Within r²SCAN, In₃N₂P (space group I4̄m2, tetragonal) is found to have a formation energy of -0.06 eV/atom. Experimentally, Si0.5Ge0.5 (diamond-type random alloy, Fd-3m) has a highest zone-centre phonon of 490 cm⁻¹ (film, 300 K, Raman scattering). Within GFN1-xTB (tight binding), ordered Si₀.₅Ge₀.₅ (space group Amm2, orthorhombic) (sheared by +3% between the [100] and [001] axes) (remark: without LO-TO splitting) is found to have a highest zone-center phonon of 433 cm-1. Within r²SCAN, NbGaF₆ (space group P312, trigonal) ((0001) biaxial strain, ε = +0.8%) (remark: doubtful: it relaxed to a cell whose proportions differ from the given one's by over 8%) is found to have a lowest optical phonon at the zone centre (negative if imaginary) of -53.24 cm⁻¹, a mean electronic relative permittivity of 2.519, a long-wavelength refractive index (mean over directions) of 1.587 and a birefringence (extraordinary less ordinary index) of 0.066. MgCdZnTe3 (space group P63mc) was studied in r2SCAN-L, where its calculated smallest direct gap equals 1.355 eV. Fe₂CoIr₆ (space group P3̄1m, trigonal) ((0001) biaxial strain, ε = +4.5%) was studied in HSE06 (remark: doubtful: the cell isn't fully relaxed), where its density of states within about 0.2 eV of the Fermi level equals 0.481 states/eV per atom, its spin polarisation near the Fermi level equals 21.17 %, its largest spin moment on one atom equals 3.617 μB, its energy relative to the unstrained cell equals 98.30 meV/atom and its mean in-plane stress, positive in tension equals 21.61 GPa. Within HSE06, SrMoF6 (space group P312) (+1.6% biaxial strain in the (11-20) plane) is found to have a lattice constant a of 5.510 Å, a lattice constant c of 5.415 Å, a density of 3.531 g/cm³, a mean distance to the nearest neighbour of 2.010 Å, a shortest distance from Sr to its first shell of neighbours of 2.408 Å and a longest distance from Sr to its first shell of neighbours of 2.473 Å. TaRh₃Zn₂ (space group P4/mmm, tetragonal) was studied in HSE06, where its formation energy equals -0.70 eV/atom. Co₃Ag₂Al (space group C2/m, monoclinic) was studied in r²SCAN (remark: doubtful: it includes the strain energy of another functional's geometry), where its formation energy equals 0.16 eV/atom. SrH2PbO2BrCl (space group Cm) was studied in PBEsol, where its shear modulus (Hill average) equals 12.35 GPa, its Young's modulus (Hill average) equals 32.49 GPa, its highest zone-centre vibration of the computed cell equals 3617 cm⁻¹, its energy of mixing from SrH2PbO2Br2 and SrH2PbO2Cl2 in the Cm structure equals 4.478 meV/atom, its Poisson's ratio (Hill average) equals 0.316 and its longitudinal speed of sound in a polycrystal equals 3.004 km/s. Within optB86b-vdW, BaY₂Se₃ (space group P3̄m1, trigonal) is found to have a calculated band gap of 0.00 eV. Within HSE06, LaIrBiO₆ (space group P312, trigonal) is found to have a calculated band gap of 0.00 eV. LuScIn2N4 (space group Cmmm) was studied in r²SCAN, where its electron effective mass equals 0.10 m_e.